First-principles data

tetragonal CrB (I4_1/amd) / PBEsol / length of lattice vector a: 2.893 Å / lattice constant c: 15.54 Å / ρ: 6.417 g/cc / ⟨d_NN⟩: 1.953 Å; vs experiment: a = 2.94, c = 15.72 Å (MoB type (low-temperature modification)), density 6200 kg/m³ (tetragonal)
Y2PdMn3Ga4 (P-4m2) / HSE06 / formation energy per atom: -0.47 eV/atom
CBr3F3Ge (C2/m), at p = 1 GPa / rVV10 / atomic volume: 21.9 Å3/atom
Co6AlGaSi4 (P6/mmm) / PBEsol / elastic tensor component C33: 364.9 GPa / elastic tensor component C44: 104.1 GPa / largest atomic spin magnetic moment: 0.188 μ_B / VRH Poisson's ratio: 0.256 / longitudinal sound velocity v_l (polycrystalline): 7.397 km/s / shear sound speed (polycrystalline): 4.239 km/s
LiYBr4 (P2/m) / HSE06+D3 / calculated lowest direct band-gap energy E_dir: 4.322 eV
In3GaSe3S (Cm) / HSE06+D3 / atomic volume: 28.1 Å3/atom
HfRuGe (Pnma) / r2SCAN / ρ: 11.87 g/cc / ⟨d_NN⟩: 2.591 Å / length of lattice vector a: 6.434 Å / b-axis lattice constant: 4.140 Å / lattice constant c: 7.401 Å / shortest Ru nearest-neighbor distance: 2.472 Å
CoPtPdCu (F-43m) / r2SCAN / atomic volume: 13.3 Å3/atom
Eu2H3Cl (P-3m1), +1.6% biaxial strain in the (0001) plane / r2SCAN / atomic volume: 16.1 Å3/atom
Nb3TaVN5 (Cm), (001)-plane biaxial strain: -1% / PBEsol / atomic volume: 10.1 Å3/atom
UIr6Ge6 (P6/mmm) / SevenNet-l3i5 (machine-learned potential) (remark: not the ground state) / bulk modulus B: 200 GPa
C2H6Cl2SO (P2_1), at p = 4 GPa / rVV10 (remark: without LO-TO splitting) / highest Γ-point phonon frequency: 3138 cm⁻¹
hexagonal LiO / AM05 / orientationally averaged effective hole mass (harmonic average): 3.073 m_0
AuS2Cl (C2221), +1% uniaxial strain along [100] / LDA / atomic volume: 23.1 Å3/atom
MnTiBr6 (R-3) / r2SCAN / atomic volume: 27.2 Å3/atom
CrIr5 (Cmmm), 120-degree spiral spin configuration / PBEsol / atomic volume: 13.6 Å3/atom
Hg3Zn4Te7 (Cm) / BEEF-vdW (remark: doubtful: it includes the strain energy of another functional's geometry) / formation energy per atom: -0.27 eV/atom
TaRhCu4 (F-43m) / r²SCAN-L / formation energy per atom: -0.12 eV/atom
RhLi7 (Fm-3m) / HSE06 / atomic volume: 15.4 Å3/atom
AgSbS2 (Pnma), ε_biax = +1% in the (010) plane, all other strains zero / HSE06 / calculated lowest direct band-gap energy E_dir: 1.944 eV / orientationally averaged effective hole mass (harmonic average): 1.381 m_0 / elastic strain energy: 0.877 meV per atom / mean biaxial stress (tension positive): 0.675 GPa; vs experiment: unstrained AgSbS2 (miargyrite, monoclinic, Cc): band gap 1.72 eV (powder, diffuse reflectance spectroscopy)
Bi3NbO7 (C222_1) / PBEsol / atomic volume: 14.7 Å3/atom
Sc2RuAu (Fm-3m) / r2SCAN / bulk modulus B: 137 GPa
C18H10Te4 (P-1), at 3 GPa / r²SCAN+D3(BJ) (remark: without LO-TO splitting) / highest Γ-point phonon frequency: 3261 cm⁻¹
Sn2Ge3SSe4 (R3m), (10-10)-plane biaxial strain: +1.2% / PBEsol / atomic volume: 23.4 Å3/atom
Cu2InSn (Pmc21) / r2SCAN / ΔE relative to Pmmn: 53.92 meV per atom
L12 Ni3Fe / PBEsol / N(E) within ~0.2 eV of E_F: 0.731 states/eV per atom / mean Fermi speed: 3.262 10⁵ m/s / DOS spin polarization near E_F: -59.26 % / largest atomic spin magnetic moment: 2.832 μ_B; vs experiment: ordered moment 2.97 μB (for Fe, neutron diffraction)
Na4Cu2I5Cl (C2/m) / PBEsol / formation energy per atom: -0.99 eV/atom
La2Bi4O9 (C2) / HSE12s / calculated lowest direct band-gap energy E_dir: 2.602 eV
BaAu2AlSn (P4/nmm), at 2 GPa / AM05 / calculated electronic band gap: 0.00 eV
TiTaRe4 (F-43m) / SevenNet-0 (machine-learned potential) / formation energy per atom: -0.24 eV/atom
MoF6 (Pnma) / HSE06+D3(BJ) / calculated electronic band gap: 5.79 eV
C9H8BrNO2 (P-1), at p = 2 GPa / PBEsol+D3(BJ) / calculated lowest direct band-gap energy E_dir: 1.744 eV